Computed values

Na2Pb2Cl3I3 (P-4m2), at 0.5 GPa by GGA-PBE => lattice parameter a 5.742 angstrom, lattice constant c 12.59 angstrom, ρ 3.791 g/cm3, average distance from each atom to its closest neighbor 3.119 angstrom, smallest first-neighbour distance of iodine 3.067 angstrom, maximum first-shell bond length around iodine 4.060 angstrom
Pb2SSe (P4/mmm, #123), (001) biaxial strain, ε = -2.4% by GGA-PBE => strain energy per atom 14.85 meV atom⁻¹, average in-plane stress (σ_xx + σ_yy)/2 (tensile > 0) -3.659 GPa
Mo4SSeTe6 (Pm, #6), +1% axial strain in the [010] direction by r2SCAN+D3(BJ) (remark: doubtful: the k-points may have missed a band edge, or a crossing of bands) => electron effective mass m* 0.76 m0
lonsdaleite (carbon), (0001) biaxial strain, ε = +1.6% by r²SCAN => calculated energy band gap 3.69 eV; vs experimental value: unstrained C (adamantine): band gap 5.6 eV (300 K)
B2 RhAl (Pm-3m), at 5 GPa by r²SCAN => electronic DOS in a window of about ±0.2 eV centered on the Fermi energy 0.229 states/eV per atom, average electron speed at the Fermi level 6.324 10⁵ m/s, melting point 2934 K; vs experimental value: RhAl (Pm-3m) at ambient pressure: melting point 2333 K (phase-diagram study by thermal analysis)
TaTiHfN3 (P-3m1, #164) by PET-OMAD-S (machine-learned potential) => incompressibility 277 GPa
Pb2TiHfO6 (P4/mmm) by GGA-PBE (remark: doubtful: it includes the strain energy of another functional's geometry) => heat of formation -2.33 eV atom⁻¹
MoWS4 (P-6m2, #187), under 0.5 GPa pressure by PBE+D3(BJ) => calculated energy band gap 0.78 eV; vs experimental value: MoWS4 (alloy, P63/mmc) at ambient pressure: band gap 1.4 eV (photoluminescence at ambient conditions)
HfSi2C3 (P3m1, #156) by rev-vdW-DF2 => heat of formation 0.49 eV atom⁻¹
L10 FeNi (P4/mmm, #123) by GGA-PBEsol => second-order elastic constant C12 49.59 GPa, second-order elastic constant C13 163.0 GPa, second-order elastic constant C33 334.7 GPa, second-order elastic constant C44 142.8 GPa, largest single-site spin moment (m_max) 2.563 μB, Poisson's ratio (Voigt–Reuss–Hill average) 0.285; vs experimental value: FeNi (alloy, Fm-3m): ordered moment 2.6 μB (for Fe, neutron diffuse scattering)
SiSn (Imm2, #44) by MACE-MPA-0 (machine-learned potential) => Debye temperature from elastic wave velocities 226.6 K
WSe2 (tungsten diselenide), isolated sheet by GGA-PBE => calculated minimum vertical band gap 1.554 eV
Ti (P6/mmm) by PET-MAD-S 1.6 (machine-learned potential) => lowest optical-branch frequency at the BZ center (negative for an imaginary mode) 146.2 cm⁻¹
Lu2YN3 (Immm) by GGA-PBE (remark: without LO-TO splitting) => ω_max(Γ) 498 cm⁻¹
B2 MnPd (Pm-3m, #221) by GGA-PBEsol (remark: not the ground state) => largest single-site spin moment (m_max) 3.881 μB; vs experimental value: MnPd (P4/mmm): ordered moment 4.4 μB (for Mn, neutron diffraction)
Nb2O5 (niobium pentoxide) (Pmmn, #59) by LDA (remark: doubtful) => lattice parameter a 3.797 angstrom, b-axis length 12.85 angstrom, average distance from each atom to its closest neighbor 1.863 angstrom
SnSi5C6 (P3m1, #156) by GGA-PBE => V/N 11.4 Å3/atom
LiNaC2 (C2/c, #15) by PBE0@PBE => calculated energy band gap 5.47 eV
SbB2N3 (Cm, #8) by MACE-MPA-0 (machine-learned potential) => V/N 15.0 Å3/atom
CrBi2O6 (I-42m, #121) by GGA-PBE (remark: doubtful) => electron effective mass m* 1.33 m0
LiTaO3 (R-3c), -1.5% uniaxial strain along [1-100] by GGA-PBEsol => lattice parameter a 5.128 angstrom, lattice constant c 13.73 angstrom, ρ 7.451 g/cm3, average distance from each atom to its closest neighbor 1.952 angstrom, smallest first-neighbour distance of oxygen 1.943 angstrom, maximum first-shell bond length around oxygen 1.983 angstrom; vs experimental value: unstrained LiTaO3 (R3c): density 7450 kg/m³, or 7.45 g/cm³ (single crystal, trigonal 3m); unstrained LiTaO3 (trigonal, R-3c): a = 5.22, c = 13.763 Å
V2Fe2Mn2O9 (P-3c1, #165) by PBE+U => V/N 10.9 Å3/atom
PbS2O5 (P2_1/c, #14) by MACE-MPA-0 (machine-learned potential) (remark: doubtful: it relaxed to a cell whose proportions differ from the given one's by over 8%; without LO-TO splitting) => ω_max(Γ) 1043 cm⁻¹
TaW6Mo (R-3m), +6.75% shear strain between [0001] and [1-100] by GGA-PBEsol => electronic DOS in a window of about ±0.2 eV centered on the Fermi energy 0.417 states/eV per atom, strain energy per atom 34.69 meV atom⁻¹, shear stress 10.28 GPa